DFT results

According to rev-vdW-DF2, hexagonal TiReS₂Te₂ (P6̄m2, No. 187) (under 1 GPa pressure) has a density of states within about 0.2 eV of the Fermi level of 0.918 states/eV per atom.
According to PBE0, monoclinic ordered Ba₀.₅Sr₀.₅Hf₀.₅Ti₀.₅O₃ (Cm, No. 8) (ε_[001] = +2%, uniaxial) has a theoretical band gap of 4.69 eV.
According to r2SCAN+SOC, orthorhombic Mo₂P₃F₃ (Cmmm, No. 65) (under 6 GPa pressure) has a density of states within about 0.2 eV of the Fermi level of 0.373 states/eV per atom.
According to WC, α-quartz-type beryllium fluoride (ε_biax = +1.5% in the (0001) plane) has a theoretical smallest direct gap of 8.559 eV.
According to PBEsol, fcc nickel has a volume of 10.4 Å³ per atom. Measurements on it find a volume of 10.94 Å³/atom (293 K, diffraction).
According to PBEsol, zinc-blende ZnSe (F4̄3m, No. 216) (ε_biax = +3% in the (001) plane) has a density of 5.259 g/cm³, a mean distance to the nearest neighbour of 2.458 Å, a shortest distance from Zn to its first shell of neighbours of 2.458 Å, a longest distance from Zn to its first shell of neighbours of 2.458 Å and a strain normal to the (001) plane of -3.700 %. As measured, unstrained ZnSe (zincblende, F-43m) has a density of 5.27 g/cm³.
At the optB88-vdW level, orthorhombic ordered Ge₀.₅Si₀.₅O₂ (Cmmm, No. 65) (ε_[010] = +3%, uniaxial) shows a volume of 9.1 Å³ per atom.
At the LDA level, hexagonal SnO₂ (tin dioxide) (P6₂22, No. 180) shows a theoretical band gap of 1.86 eV. In the lab, SnO2 (phase not stated) shows a band gap of 3.6 eV (macroscopic bulk).